First-principles data

DFT (LDA) run on Cs2AgF5 (cesium silver fluoride) (P4/mmm) (remark: doubtful: it includes the strain energy of another functional's geometry) finished: formation enthalpy = -2.23 eV atom⁻¹
OFR2 run on intermetallic SrCaAu2Bi2 (P3m1), superlattice with 1/1 periodicity (remark: doubtful: it includes the strain energy of another functional's geometry) finished: formation enthalpy = -0.73 eV atom⁻¹
DFT (LDA) run on Zn3Cd3SeSTe4 (Pm), superlattice with 1/1 periodicity (remark: doubtful: it includes the strain energy of another functional's geometry) finished: formation enthalpy = -0.41 eV atom⁻¹
AM05 run on HfZrAl3 (C2), 4 + 4 superlattice (remark: doubtful: it includes the strain energy of another functional's geometry) finished: formation enthalpy = -0.48 eV atom⁻¹
PET-OMat-S (machine-learned potential) run on CuNaBrI (P3m1) finished: formation enthalpy = -0.89 eV atom⁻¹
optB88-vdW run on Zn2Rb2AsP (P-6m2), superlattice with 1/1 periodicity finished: formation enthalpy = -0.51 eV atom⁻¹
RPA@PBEsol run on isoferroplatinum (Pt3Fe) (remark: not the ground state; doubtful: it includes the strain energy of another functional's geometry) finished: formation enthalpy = -0.30 eV atom⁻¹; vs experiment: formation enthalpy = -82.6 kJ/mol, or -0.214 eV per atom (give or take 0.024)
rSCAN run on Re2S2TeSe (Imm2), superlattice with 1/1 periodicity (remark: doubtful: it includes the strain energy of another functional's geometry) finished: formation enthalpy = -0.49 eV atom⁻¹
RPA@PBEsol run on MnSeS (P3m1), 1 + 1 superlattice (remark: doubtful: it includes the strain energy of another functional's geometry) finished: formation enthalpy = -0.66 eV atom⁻¹
PET-OMat-S (machine-learned potential) run on intermetallic YRu3Ni2 (P6/mmm) finished: formation enthalpy = -0.10 eV atom⁻¹
DFT (r2SCAN) run on RbCN (R3m) finished: formation enthalpy = -0.41 eV atom⁻¹; vs experiment: RbCN (Fm-3m): formation enthalpy = -117 kJ/mol, or -0.404 eV/atom (298.15 K)
optPBE-vdW run on AlSbGa2Se4Te2 (R3m), superlattice with 1/1 periodicity (remark: doubtful: it includes the strain energy of another functional's geometry) finished: formation enthalpy = -0.38 eV atom⁻¹
DFT (LDA) run on LaNiSnSi (Cmcm) (remark: doubtful: it includes the strain energy of another functional's geometry) finished: formation enthalpy = -0.79 eV atom⁻¹
SevenNet-0 (machine-learned potential) run on intermetallic Zr4CuZnGa2 (R-3m) finished: formation enthalpy = -0.40 eV atom⁻¹
hybrid DFT (HSE06) run on CsCl-type GaRh (remark: doubtful: it includes the strain energy of another functional's geometry) finished: formation enthalpy = -0.93 eV atom⁻¹; vs experiment: formation enthalpy = -146.4 kJ/mol (powder, high-temperature direct synthesis calorimetry)
SOGGA11 run on CeCoSiH (P4/nmm) finished: formation enthalpy = -0.54 eV atom⁻¹
SevenNet-0 (machine-learned potential) run on Eu2Ca2As2O (Cmm2), superlattice with 2/2 periodicity finished: formation enthalpy = -1.71 eV atom⁻¹
DFT (r2SCAN) run on intermetallic Mo2FeCoIr4 (Pmmm), superlattice with 1/1 periodicity finished: formation enthalpy = -0.09 eV atom⁻¹
DFT-PBEsol run on intermetallic Pt4Ag2InGa (P4/mmm), superlattice with 2/2 periodicity finished: formation enthalpy = -0.31 eV atom⁻¹
DFT-PBEsol run on intermetallic Ca4Pt4ZnCd (Pmmn), superlattice with 2/2 periodicity finished: formation enthalpy = -0.81 eV atom⁻¹
SevenNet-l3i5 (machine-learned potential) run on intermetallic Fe3CoIn4 (P4/mmm) finished: formation enthalpy = 0.26 eV atom⁻¹
PET-OMat-S (machine-learned potential) run on LiYbAg2P2 (lithium ytterbium silver phosphide) (P-3m1) finished: formation enthalpy = -0.64 eV atom⁻¹
hybrid DFT (HSE06) run on intermetallic CrRu2Zn2 (I4/mmm) (remark: doubtful: it includes the strain energy of another functional's geometry) finished: formation enthalpy = 0.15 eV atom⁻¹
LAK run on K2Ga2O2TeS (Pmm2), 3 + 3 superlattice (remark: doubtful: it includes the strain energy of another functional's geometry) finished: formation enthalpy = -1.28 eV atom⁻¹